| crystal | symmetry | system | method | remark | result | experiment |
|---|---|---|---|---|---|---|
| B1 indium(III) arsenide | - | neutral As vacancy, 32-atom supercell, As-rich conditions | r²SCAN+SOC | doubtful | E_form -0.07 eV | - |
| CaIrO₈Ti₂ | #65 | neutral interstitial O, 24 atoms/cell | OFR2 | - | density of electronic states g(E) within roughly 0.4 eV on either side of the Fermi level 0.425 states/eV per atom | - |
| B₂NbTa | #123 | - | LAK | - | density of electronic states g(E) within roughly 0.4 eV on either side of the Fermi level 0.184 states/eV per atom | - |
| Co₂Sc₂Si | #12 | neutral Si vacancy, 35-atom host supercell, chemical potentials taken from the elemental phases | MACE-MPA-0 (machine-learned potential) | - | E_form 3.38 eV | - |
| CoCuK₈P₄ | #10 | - | PBEsol | - | volumetric mass density 2.051 g/cc; mean nearest-neighbour distance 2.805 angstrom; unit-cell edge length a 9.198 angstrom; unit cell dimension b 5.508 angstrom; cell length c 9.521 angstrom; lattice parameter β (conventional cell) 110.2 ° | - |
| AlCo₂GaNi₂Ti₂ | #115 | neutral antisite Co on the Ga sublattice, 32-atom host supercell, chemical potentials taken from the elemental phases | BEEF-vdW | doubtful: it includes the strain energy of another functional's geometry | E_form 1.31 eV | - |
| Al₂Ga₂NP₃ | #160 | (11-20) surface, film thickness 5.5 Å | LDA | - | IP 5.52 eV | - |
| Cl₃Cs₂F₂Zn | #38 | - | r2SCAN | doubtful: the cell and its end members may not have kept one structure | mixing energy relative to Cs₂ZnF₅ and Cs₂ZnCl₅ in the P4/mmm structure -1.531 meV per atom | - |
| oP10-chromium tetraboride | - | (001) surface, film thickness 4.2 Å | PBEsol | - | density of electronic states g(E) within roughly 0.2 eV on either side of the Fermi level 0.489 states/eV per atom; degree of spin polarisation around E_F -1.96 %; maximum site-projected spin moment 0.779 μ_B | - |
| AsB₃P₂ | #156 | - | GW (G₀W₀@HSE06) | - | calculated widest DOS gap near the Fermi level E_F 1.848 eV; calculated energy separation between the highest filled and lowest empty states 1.848 eV | - |
| Hf3Zr3B3N2 | Cm | - | r2SCAN | - | formation energy per atom -1.11 eV per atom | - |
| wolframite-type gallium tantalate | - | - | rev-vdW-DF2 | - | calculated widest DOS gap near the Fermi level E_F 3.536 eV; calculated energy separation between the highest filled and lowest empty states 3.536 eV | band gap 4.61 eV (powder, diffuse reflectance) |